full-Heusler Co2MnSi, +1.6% biaxial strain in the (001) plane / DFT (PBEsol) / volume: 10.9 Å^3/atom; vs experimental value: unstrained Co2MnSi (Fm-3m): volume 11.09 Å³/atom (diffraction)
Zn5HgSe2Te4 in P3m1 / GW (G0W0@r²SCAN) / computed E_g^dir: 0.796 eV
CrCo3 in Pmmm / MEAM (force field) / lowest optical phonon frequency at Γ (imaginary shown as negative): 92.92 cm⁻¹
CuAsSeTe in R-3m / HSE06+D3(BJ) / computed electronic band gap: 0.65 eV
Hf3S4SeTe in P3m1 / rev-vdW-DF2 / average DOS within approximately ±0.2 eV of the Fermi level: 0.216 states/eV per atom
TiNb4 in I4/m, at 3 GPa / r2SCAN meta-GGA / volumetric change: -1.799 %
CsI3 in R-3m / DFT-LDA (remark: doubtful: it includes the strain energy of another functional's geometry) / ΔH_f: -1.08 eV per atom; vs experimental value: CsI3 (Pnma): formation enthalpy -361.9 kJ/mol (298.15 K, National Bureau of Standards evaluation of measurements)
Cu3W in Fm-3m, -2.4% biaxial strain in the (001) plane / DFT (PBEsol) / computed electronic band gap: 0.00 eV
C6H6Cl6FeO9Ru2 in P-1, at 1.5 GPa / r²SCAN+rVV10 / largest H–ligand distance in the first coordination shell: 0.996 Å / volumetric change: -7.477 %
CsNa2NbO4 in I-42m / optB88-vdW (remark: doubtful) / orientationally averaged effective hole mass (harmonic average): 2.381 m0
FeSbP in Pmn21, on the lattice of RuSbP / DFT (PBEsol) / compression modulus: 84 GPa
Zr2HfS3Se3 in R3 / rev-vdW-DF2 / computed electronic band gap: 0.49 eV
ZnCd3Mg2O6 in P2/m, -1.5% uniaxial strain along [010] / SevenNet-l3i5 (machine-learned potential) / strain energy: 1.282 meV per atom / uniaxial tensile stress (negative in compression): -2.253 GPa
L12 Pt3Mn in Pm-3m, spins up-up-down-down / r2SCAN meta-GGA / largest single-site spin moment (m_max): 4.146 Bohr magnetons; vs experimental value: Pt3Mn (Pm-3m): ordered moment 3.72 μB (for Mn, Mn site, incompletely ordered alloy, polarized neutron diffraction)
C6H8N2O2 in P21/c, at 1.5 GPa / rVV10 / volume: 7.9 Å^3/atom; vs experimental value: C6H8N2O2 (P21/c) at ambient pressure: volume 8.64 Å³/atom (173 K, diffraction)
M-niobium(V) oxide in I4/mmm, +1% uniaxial strain along [110] / r²SCAN+SOC / conduction-band effective mass: 0.55 m0; vs experimental value: Nb2O5 (α): electron mass 4 m_e (oxygen-deficient, n-type, Seebeck effect)
In3FeZr2 in P63/mmc / SOGGA11 (remark: not the ground state) / average DOS within approximately ±0.4 eV of the Fermi level: 1.124 states/eV per atom / degree of spin polarisation around E_F: -19.71 %
InCuGeS4 in I-4 / PET-OMAD-S+D3(BJ) (machine-learned potential) / VRH shear modulus G: 22.78 GPa / Young's modulus (Voigt–Reuss–Hill average): 58.69 GPa / single-crystal elastic constant C11: 65.52 GPa / single-crystal elastic constant C12: 28.54 GPa / single-crystal elastic constant C13: 41.39 GPa / single-crystal elastic constant C33: 64.71 GPa
Cu6AgNi in P2/m, at 7.5 GPa / HSEsol+SOC / average DOS within approximately ±0.2 eV of the Fermi level: 0.230 states/eV per atom
SnLa2SrO6 in R3, +2% biaxial strain in the (0001) plane, other dimensions held / r2SCAN meta-GGA / conduction-band effective mass: 0.54 m0
MoNb2Ta3C6 in P3m1 / PET-OMat-S (machine-learned potential) / volume: 11.2 Å^3/atom
InGeS3 in C2/m / PET-OMat-S+D3(BJ) (machine-learned potential) / VRH shear modulus G: 19.67 GPa / Young's modulus (Voigt–Reuss–Hill average): 49.89 GPa / Voigt-Reuss-Hill Poisson ratio ν_VRH: 0.268
Fe2Y4Cd3 in P2/m, on the lattice of Mg3Y4Fe2 / DFT-LDA / net spin moment: 0.30 μB/atom
AgBGeS4 in I-4 / HSE06+BSE / R(589 nm): 22.93 % / refractive index at 589 nm: 2.838
Sr8InN4 in R-3m / TM (remark: doubtful: it includes the strain energy of another functional's geometry) / ΔH_f: -0.47 eV per atom
CaV2O6 in P-31m / r²SCAN0 / computed E_g^dir: 4.165 eV
Al5Zn3Sr2 in P-4m2, -1.5% biaxial strain in the (110) plane / r2SCAN meta-GGA / computed electronic band gap: 0.00 eV
FeHgC4N4S4 in I-4 / HSE06 hybrid DFT / largest single-site spin moment (m_max): 3.604 Bohr magnetons
Cu2IrCoHf2Sc2 in P-4m2 / r2SCAN meta-GGA / a: 4.524 Å / c: 6.414 Å / theoretical density: 10.44 g cm⁻³ / mean distance to the closest neighbouring atom: 2.763 Å / minimum first-shell distance around Hf: 2.754 Å / largest Hf–ligand distance in the first coordination shell: 3.275 Å
AlGa3Sn4Se4 in Pm / PET-MAD-S 1.6 (machine-learned potential) (remark: doubtful: it includes the strain energy of another functional's geometry) / ΔH_f: -0.31 eV per atom
PtNiMo2 in Pmm2, at 6 GPa / DFT-LDA / computed electronic band gap: 0.00 eV
β-barium borate, -1% uniaxial strain along [0001] / r2SCAN meta-GGA / average lateral strain: 0.140 %